{"compound": "rhombohedral ordered GeS0.75Te0.25", "space_group": "R-3m, #166", "method": "LDA", "cell volume per atom [A^3/atom]": 20.2}
{"compound": "SnSi4Ge5", "space_group": "Cm", "method": "PBEsol", "cell volume per atom [A^3/atom]": 22.5}
{"compound": "cubic SrCaSn2O6", "space_group": "Fm-3m, #225", "system": "under an applied pressure of 5 GPa", "method": "PET-OMAD-S (machine-learned potential)", "cell volume per atom [A^3/atom]": 12.8}
{"compound": "HfSSe", "space_group": "P-3m1", "method": "PBE+D3(BJ)", "cell volume per atom [A^3/atom]": 22.8}
{"compound": "monoclinic C11Si", "space_group": "Cm, #8", "method": "r2SCAN", "cell volume per atom [A^3/atom]": 6.4}
{"compound": "Mg3Hg", "space_group": "Pm-3m", "experimental value": "Mg3Hg (R32): volume = 21.68 Å³/atom (diffraction)", "method": "PBE", "cell volume per atom [A^3/atom]": 22.3}
{"compound": "hexagonal ordered PbS0.25Se0.75", "space_group": "P-6m2, #187", "method": "LDA", "cell volume per atom [A^3/atom]": 33.9}
{"compound": "La2CoIn5Ga5", "space_group": "I-4m2", "system": "-0.5% biaxial strain in the (100) plane", "method": "PET-OMat-S (machine-learned potential)", "cell volume per atom [A^3/atom]": 23.7}
{"compound": "rhombohedral Li2TaNbS6", "space_group": "R-3, #148", "system": "under uniaxial strain of -1% in the [0001] direction", "method": "SevenNet-0 (machine-learned potential)", "cell volume per atom [A^3/atom]": 18.9}
{"compound": "hcp Hf", "space_group": "P63/mmc", "system": "+0.75% biaxial strain in the (10-10) plane", "experimental value": "unstrained Hf (P63/mmc): volume = 22.38 Å³/atom (diffraction)", "method": "PBE", "cell volume per atom [A^3/atom]": 22.8}
{"compound": "tetragonal Ti2CuZnSi4", "space_group": "P-4m2, #115", "method": "PBEsol", "cell volume per atom [A^3/atom]": 13.6}
{"compound": "orthorhombic Ba2LaCu2BiO7", "space_group": "Pmm2, #25", "method": "PBE", "cell volume per atom [A^3/atom]": 15.9}